First-principles data

hexagonal La4TeS3 (#194); r²SCAN+rVV10; B0: 79 GPa
orthorhombic Ho6Cu2Al (#71); DFT (r2SCAN); B0: 59 GPa
tetragonal SrTe3O8 (#84); DFT (r2SCAN); B0: 97 GPa
Bi3CoNb12O36 (P1); DFT (r2SCAN); B0: 50 GPa
monoclinic Ga3SbTe3 (#8); r²SCAN+rVV10; B0: 36 GPa
Mg8Pb (I4/mmm); DFT (r2SCAN); B0: 40 GPa
tetragonal SrPb3S4 (#123); r²SCAN+rVV10; B0: 59 GPa
cubic Sc4Bi3 (#220); r²SCAN+rVV10; B0: 70 GPa
orthorhombic Pt5Cu2Si (#55); DFT (r2SCAN); B0: 231 GPa
Co2Te3O8 (C2/c); DFT (r2SCAN); B0: 54 GPa [measured: bulk modulus 40 GPa (powder, synchrotron X-ray diffraction in neon)]
triclinic Ga7Ti8SbF48 (#2); r²SCAN+U; B0: 29 GPa
monoclinic Bi7Ru16AsO48 (#8); DFT (r2SCAN); B0: 124 GPa
tetragonal Sc2RuIn (#123); DFT (r2SCAN); B0: 101 GPa
Nb5Si3 (I4/mcm); DFT (r2SCAN); B0: 201 GPa
MnAlSi (I4mm); DFT (r2SCAN); B0: 188 GPa
monoclinic Fe3Pd4 (#12); DFT (r2SCAN); B0: 176 GPa
tetragonal NbCd8Zn7Si16P32 (#82); DFT (r2SCAN); B0: 88 GPa
NbAlB4 (P6/mmm); r²SCAN+rVV10; B0: 237 GPa
monoclinic KTlZrS3 (#11); r²SCAN+rVV10; B0: 41 GPa
monoclinic La2NiRuO6 (#14); r²SCAN+U; B0: 167 GPa
trigonal Ba7SrRu16O48 (#162); DFT (r2SCAN); B0: 100 GPa
cubic K3SbTe3 (#198); r²SCAN+rVV10; B0: 13 GPa
tetragonal LaCo2Ge2 (#139); DFT (r2SCAN); B0: 105 GPa
Cu4Hg8AuGa3S16 (I-4); DFT (r2SCAN); B0: 69 GPa